{"formula": "Al3As3GaP", "sg": "R3m, #160", "case": "(0001)-plane biaxial strain: +2%", "xc": "DFT-PBE", "volume [Å³ per atom]": 23.6}
{"formula": "S4SnW", "sg": "P2/m, #10", "case": "at p = 2 GPa", "xc": "rev-vdW-DF2", "density of states within about 0.2 eV of the Fermi level [states/eV per atom]": 0.283}
{"formula": "Cd3Mg2O5", "sg": "Imm2, #44", "xc": "HSE03", "calculated smallest direct gap [eV]": 1.693}
{"formula": "BaFe2O6Sn", "sg": "P4/mmm, #123", "xc": "DFT-PBE", "spin polarisation near the Fermi level [%]": 6.69, "largest spin moment on one atom [μB]": 2.849}
{"formula": "H4KN2Na", "sg": "Pm, #6", "case": "at p = 1.5 GPa", "xc": "mBJ", "calculated smallest direct gap [eV]": 4.838}
{"formula": "C5Pb2Si3", "sg": "Cm, #8", "xc": "PET-OMat-S (machine-learned potential)", "remark": "without LO-TO splitting", "top optical phonon [cm⁻¹]": 806}
{"formula": "ClO4PSn2", "sg": "Ama2, #40", "case": "(001)-plane biaxial strain: +1.6%", "xc": "DFT-PBEsol", "lattice constant a [Å]": 13.29, "lattice constant b [Å]": 9.034, "lattice constant c [Å]": 4.709, "density [g/cm³]": 4.322, "mean distance to the nearest neighbour [Å]": 1.889, "shortest distance from O to its first shell of neighbours [Å]": 1.539, "observed": "ClO4PSn2 (Ama2): a = 13.52, b = 8.673, c = 4.74 Å (diffraction, on the paper's own axes)"}
{"formula": "MgO5Zr2", "sg": "Cmcm, #63", "xc": "rigid-ion Morse (force field)", "volume [Å³ per atom]": 13.8}
{"formula": "HfO4Ti", "sg": "I4_1md, #109", "xc": "DFT-PBE", "calculated band gap [eV]": 2.29, "observed": "HfO4Ti (orthorhombic, Pbcn): optical gap = 3.42 eV (nanostructure, nanocrystalline sputtered film, allowed indirect transition, optical transmission)"}
{"formula": "Ge2O6Zr", "sg": "C222, #21", "xc": "rigid-ion Morse (force field)", "remark": "without LO-TO splitting", "top optical phonon [cm⁻¹]": 1058}
{"formula": "MoSeTe3W", "sg": "P3m1, #156", "xc": "PBE+D3(BJ)", "volume [Å³ per atom]": 23.0}
{"formula": "GeOS4Ta3", "sg": "P-6m2, #187", "xc": "DFT-PBE", "density of states within about 0.2 eV of the Fermi level [states/eV per atom]": 0.366}
{"formula": "ZrTiO4", "sg": "Cmmm", "case": "+2.4% biaxial strain in the (001) plane", "xc": "PET-MAD-S 1.6 (machine-learned potential)", "volume [Å³ per atom]": 12.0}
{"formula": "CoFe2O4", "sg": "Fd-3m, #227", "xc": "LAK", "net moment [μB per atom]": 1.14, "observed": "saturation moment per atom = 0.529 μB (spinel, 0 K)"}
{"formula": "Al5Ni", "sg": "P4/mmm, #123", "xc": "DFT-PBEsol", "density of states within about 0.2 eV of the Fermi level [states/eV per atom]": 0.381}
{"formula": "CMo2Nb2O3", "sg": "P3m1, #156", "xc": "DFT-PBEsol", "volume [Å³ per atom]": 10.8}
{"formula": "C8Si7Sn", "sg": "R3m, #160", "case": "-0.5% axial strain in the [0001] direction", "xc": "DFT-PBE", "energy relative to the unstrained cell [meV/atom]": 0.438, "uniaxial stress, positive in tension [GPa]": -2.435}
{"formula": "As2Nb", "sg": "C2/m, #12", "case": "+1% axial strain in the [100] direction", "xc": "rev-vdW-DF2", "calculated band gap [eV]": 0.00, "observed": "unstrained As2Nb (C2/m): band gap = 0 eV (a metal, no gap)"}
{"formula": "Ba2CoSe2O6Cl2", "sg": "Pnnm", "case": "-1.5% uniaxial strain along [010]", "xc": "DFT-PBEsol", "net moment [μB per atom]": 0.23}
{"formula": "CsCl-type HfPt", "xc": "TPSS", "density of states within about 0.4 eV of the Fermi level [states/eV per atom]": 0.841}
{"formula": "GeSi9", "sg": "I-4, #82", "xc": "HSE06@PBE", "calculated band gap [eV]": 1.11}
{"formula": "SSe3WZr", "sg": "P3m1, #156", "xc": "GFN1-xTB (tight binding)", "remark": "doubtful: it relaxed to a cell whose proportions differ from the given one's by over 8%", "volume [Å³ per atom]": 20.5}
{"formula": "Zn2HfPbO6", "sg": "R3", "xc": "revPBE", "calculated band gap [eV]": 1.61}
{"formula": "MoGeSi", "sg": "I4mm", "case": "+1.5% biaxial strain in the (001) plane", "xc": "DFT (LDA)", "remark": "doubtful", "density of states within about 0.2 eV of the Fermi level [states/eV per atom]": 0.123}
{"formula": "HfTiNbN3", "sg": "P3m1", "case": "-1.6% biaxial strain in the (0001) plane", "xc": "optB88-vdW", "density of states within about 0.2 eV of the Fermi level [states/eV per atom]": 0.413, "energy relative to the unstrained cell [meV/atom]": 7.514, "mean in-plane stress, positive in tension [GPa]": -6.819}
{"formula": "ErO4V", "sg": "I-4m2, #119", "xc": "PET-OMat-S (machine-learned potential)", "volume [Å³ per atom]": 13.6, "observed": "ErO4V (I41/amd): volume = 13.17 Å³/atom (diffraction)"}
{"formula": "CuIr2Ni", "sg": "I4/mmm, #139", "xc": "MACE-MPA-0 (machine-learned potential)", "lowest optical phonon at the zone centre (negative if imaginary) [cm⁻¹]": 105.7}
{"formula": "SbBiSe2Te", "sg": "R3m", "xc": "DFT (LDA)", "bulk modulus [GPa]": 49, "observed": "SbBiSe2Te (alloy, R-3m): bulk modulus = 46.5 GPa (high-pressure X-ray diffraction)"}
{"formula": "GaIn3SSe3", "case": "2D slab, both in-plane lattice constants changed by +2.4%", "xc": "vdW-DF2", "calculated smallest direct gap [eV]": 1.137}
{"formula": "Ba3O9SnTi2", "sg": "P4/mmm, #123", "xc": "DFT-PBE", "calculated smallest direct gap [eV]": 2.022}
{"formula": "tetragonal O7Ru2Sr3", "case": "-2.4% axial strain in the [001] direction", "xc": "MACE-MPA-0 (machine-learned potential)", "energy relative to the unstrained cell [meV/atom]": 3.212, "uniaxial stress, positive in tension [GPa]": -3.204}
{"formula": "ReTe4Ti", "sg": "P-6m2, #187", "case": "at p = 1.5 GPa", "xc": "DFT-PBEsol", "density of states within about 0.2 eV of the Fermi level [states/eV per atom]": 0.690}